MgSnP2O8 (space group C2/m, #12), -1.5% biaxial strain in the (100) plane | r²SCAN (remark: without LO-TO splitting) | highest phonon wavenumber at q = 0 (without LO–TO splitting): 1256 cm^-1
copper aluminum sulfide (CuAlS2) (space group C2, #5) | GGA-PBEsol (remark: without LO-TO splitting) | highest phonon wavenumber at q = 0 (without LO–TO splitting): 466 cm^-1; vs measured: CuAlS2 (I-42d): highest zone-centre phonon = 446 cm⁻¹ (single crystal, 300 K, Raman scattering)
intermetallic MnFe2Ni (space group I4/mmm, #139), +1% biaxial strain in the (001) plane | PET-OMat-S (machine-learned potential) (remark: without LO-TO splitting) | highest phonon wavenumber at q = 0 (without LO–TO splitting): 262 cm^-1
D019 WCo3 (space group P6_3/mmc, #194), -3% biaxial strain in the (0001) plane | r²SCAN (remark: without LO-TO splitting) | highest phonon wavenumber at q = 0 (without LO–TO splitting): 345 cm^-1
sodium lithium actinium phosphide (NaLi2AcP2) (space group P-3m1, #164) | GGA-PBEsol (remark: without LO-TO splitting) | highest phonon wavenumber at q = 0 (without LO–TO splitting): 377 cm^-1
CsRbTe2 (space group Pmc21), +1% biaxial strain in the (001) plane | r²SCAN (remark: without LO-TO splitting) | highest phonon wavenumber at q = 0 (without LO–TO splitting): 168 cm^-1
VSn3S5Se3 (space group Pm, #6) | rVV10 (remark: without LO-TO splitting) | highest phonon wavenumber at q = 0 (without LO–TO splitting): 345 cm^-1
Pt2ZrS3Se3 (space group P3m1, #156), at 2 GPa | rVV10 (remark: without LO-TO splitting) | highest phonon wavenumber at q = 0 (without LO–TO splitting): 312 cm^-1
RbLi2InBr5Cl (space group P1, #1), at 4 GPa | GGA-PBEsol (remark: without LO-TO splitting) | highest phonon wavenumber at q = 0 (without LO–TO splitting): 347 cm^-1
barium lanthanum titanium oxide (BaLaTi2O6) (space group P4/mmm, #123) | GGA-PBEsol (remark: without LO-TO splitting) | highest phonon wavenumber at q = 0 (without LO–TO splitting): 664 cm^-1
intermetallic RuPt2Al4 (space group R-3m, #166), +2% uniaxial strain along [0001] | GGA-PBEsol (remark: without LO-TO splitting) | highest phonon wavenumber at q = 0 (without LO–TO splitting): 345 cm^-1
barium silicide (BaSi2) (space group P6/mmm, #191), -1% biaxial strain in the (11-20) plane | SevenNet-0 (machine-learned potential) (remark: without LO-TO splitting) | highest phonon wavenumber at q = 0 (without LO–TO splitting): 262 cm^-1; vs measured: BaSi2 (orthorhombic, Pnma): highest zone-centre phonon = 486 cm⁻¹ (film, Raman microscopy)